Simulation summary

wurtzite BP, -1.2% uniaxial strain parallel to [0001] | r²SCAN | static k value: 8.8 [measured: unstrained BP (cubic, F-43m): static permittivity = 11 (298 K)]
Cs2BaZn2Se3S [Cm] | HSE06 | density: 4.430 g cm⁻³ | mean distance to the closest neighbouring atom: 2.778 Å | lattice constant a: 16.97 Å | unit cell dimension b: 4.335 Å | lattice parameter c: 8.957 Å | conventional unit-cell parameter β: 114.0 degrees
AgAlO2 [P3m1] | MACE-MPA-0+D3(BJ) (machine-learned potential) (remark: without LO-TO splitting) | highest Γ-point phonon frequency: 649 cm^-1 [measured: AgAlO2 (3-layer polytype, R-3m): highest zone-centre phonon = 711 cm⁻¹ (powder, Raman)]
cubic CsK2Sb | AM05 | average volume per atom: 40.6 Å3/atom